revPBE gives MgZnO2 (C2/m) (+2% uniaxial strain along [001]) a theoretical minimum direct energy gap of 2.604 eV. In the lab, MgZnO2 (alloy, P63mc) shows a band gap of 4.5 eV (film).
PBEsol0 gives Ge13 Si1 (R3m, rhombohedral) (under biaxial strain of +1.5% in the (10-10) plane) a theoretical minimum direct energy gap of 1.112 eV.
HSE06@PBE gives Mo2SSe3 (P-3m1) (+0.75% biaxial strain in the (0001) plane) a theoretical minimum direct energy gap of 1.748 eV.
MS2 gives Y3GaN4 (P3m1) (remark: doubtful: it relaxed to a cell whose proportions differ from the given one's by over 8%) a theoretical minimum direct energy gap of 1.005 eV.
GW (G0W0@PBE) predicts that Al1 N2 Sc1 (P4/mmm, tetragonal) (under biaxial strain of +1% in the (110) plane) has a theoretical minimum direct energy gap of 1.717 eV.
HSE06@PBE predicts that a sheet of Mo1 Te4 W1 has a theoretical minimum direct energy gap of 1.698 eV.
PBEsol predicts that Ga1 In2 P3 (P3m1, trigonal) (-0.75% uniaxial deformation along [0001]) has a theoretical minimum direct energy gap of 0.560 eV.
r2SCAN0 predicts that Sb1 Sc1 Se2 Te1 (R3m, rhombohedral) (constrained to the SbGaSe2Te lattice) has a theoretical minimum direct energy gap of 1.049 eV.
HSE06 predicts that Al1 B1 P2 (P-6m2, hexagonal) has a theoretical minimum direct energy gap of 1.603 eV.
rSCAN predicts that In1 N3 Sc2 (I4/mmm, tetragonal) (-0.75% uniaxial deformation along [001]) has a theoretical minimum direct energy gap of 0.978 eV.
PBE predicts that α-CsCl (Pm-3m, cubic) (under biaxial strain of -1.5% in the (001) plane) has a theoretical minimum direct energy gap of 5.100 eV. As measured, unstrained CsCl (Pm-3m) has a band gap of 8.1 eV.
PW91 gives Ba1 O6 Sr1 Ti1 Zr1 (Pmm2, orthorhombic) a theoretical minimum direct energy gap of 2.514 eV.
PBE predicts that Ba1 O6 Sr1 Zr2 (Cmmm, orthorhombic) has a theoretical minimum direct energy gap of 3.399 eV.
LDA gives Al2 O6 Sc1 Y1 (P-3m1, trigonal) a theoretical minimum direct energy gap of 4.187 eV.
HSEsol gives Al2 Ba1 O6 Zr1 (R32, rhombohedral) (at 6 gigapascals) a theoretical minimum direct energy gap of 4.536 eV.
HSE06@PBE gives N2 Si1 Zn1 (R-3m, rhombohedral) a theoretical minimum direct energy gap of 4.245 eV.
PBEsol predicts that Ge1 O4 Sn1 (Cmmm, orthorhombic) has a theoretical minimum direct energy gap of 0.961 eV.
HSE06@PBE gives a sheet of SnSb2Te4 a theoretical minimum direct energy gap of 0.978 eV.
PBEsol predicts that Mg1 O2 Pd1 (Pmna, orthorhombic) has a theoretical minimum direct energy gap of 1.105 eV.
HSE06@PBE predicts that Cd2ZnTe3 (Cm) (+1% uniaxial strain along [001], other dimensions held) has a theoretical minimum direct energy gap of 1.257 eV.
PBE+D3(BJ) predicts that S2 Se1 Zn3 (C222, orthorhombic) has a theoretical minimum direct energy gap of 1.222 eV.
HSE06@PBE predicts that Si3N4 (I-43d) (on the lattice of Ge3N4) has a theoretical minimum direct energy gap of 4.000 eV. Experiment gives unstrained Si3N4 (Fd-3m) a band gap of 4.85 eV (powder, soft X-ray emission and absorption).
WC predicts that BaCaTi2O6 (P4/mmm) (on the lattice of SrCaTi2O6) has a theoretical minimum direct energy gap of 2.072 eV.
GW (G0W0@PBE) gives Ge3 O8 Si1 (P2/m, monoclinic) (under biaxial strain of +1% in the (100) plane) a theoretical minimum direct energy gap of 4.402 eV.
WC predicts that tetragonal HfO2 (under biaxial strain of +1% in the (110) plane) has a theoretical minimum direct energy gap of 4.566 eV. Experimentally, unstrained HfO2 (phase not stated) has a smallest direct gap of 5.9 eV.
PBE gives calcite-type ScBO3 a theoretical minimum direct energy gap of 4.168 eV.
PBEsol predicts that Na3LiBr4 (P-43m) has a theoretical minimum direct energy gap of 4.207 eV.
HSEsol predicts that Al3 As2 P1 (P3m1, trigonal) (constrained to the Ga3PAs2 lattice) has a theoretical minimum direct energy gap of 3.017 eV.
GW (G0W0@PBE) gives cubic BaTiO3 (Pm-3m) a theoretical minimum direct energy gap of 3.168 eV. Experimentally, BaTiO3 (Pm-3m) has a band gap of 3.41 eV (thermal gap from high-temperature equilibrium conductivity (above 600 C), conductivity minimum vs PO2).
PBEsol gives orthorhombic MgGeN2 (Pna21) (+2% uniaxial strain along [010]) a theoretical minimum direct energy gap of 2.676 eV. In the lab, MgGeN2 (Pna21) shows a band gap of 4.28 eV (film, optical transmittance).
PBE0@PBE gives Hf3ZrO8 (P-42m) (-0.5% biaxial strain in the (001) plane) a theoretical minimum direct energy gap of 7.249 eV.
LDA gives Ge1 O6 Si1 Sn1 (P2, monoclinic) (at 4 gigapascals) a theoretical minimum direct energy gap of 3.042 eV.